Computed values

Q: What does DFT-r2SCAN give for Fe₂TbB₂ [I4/mmm] (non-spin-polarized)?
A: The volume is 12.2 Å³ per atom.

Task: estimate the DFT-r2SCAN result for PdCs₃H₃ [P4/mmm].
Answer: volume 28.9 Å³ per atom

Q: What does DFT-r2SCAN give for Ti2BC [Cmcm]?
A: The volume is 10.5 Å³ per atom.

Q: What does DFT-r2SCAN give for YNb3O6 [C2/m]?
A: The volume is 12.9 Å³ per atom.

Task: estimate the r2SCAN+rVV10 result for 1T'-tantalum ditelluride [C2/m].
Answer: volume 26.7 Å³ per atom
Experiment gives TaTe2 (C2/m) a volume of 26.32 Å³/atom (diffraction).

Q: What does DFT-r2SCAN give for Ta2N3 [Cmcm]?
A: The volume is 10.5 Å³ per atom.

Task: estimate the DFT-r2SCAN result for TlOCN [Ima2].
Answer: volume 17.7 Å³ per atom

Task: estimate the DFT-PBEsol result for CaPdH [P213].
Answer: volume 14.8 Å³ per atom

Task: estimate the r2SCAN+rVV10 result for AuZnCsCl₄ [C2].
Answer: volume 30.8 Å³ per atom

Q: What does DFT-r2SCAN give for PdZrP [Pnma]?
A: The volume is 15.9 Å³ per atom.

Q: What does DFT-PBEsol give for Ba₂Ge₃AsF₂ [P4mm]?
A: The volume is 21.8 Å³ per atom.

Task: estimate the HSE06+D3 result for NaZnAs [Pnma].
Answer: volume 18.2 Å³ per atom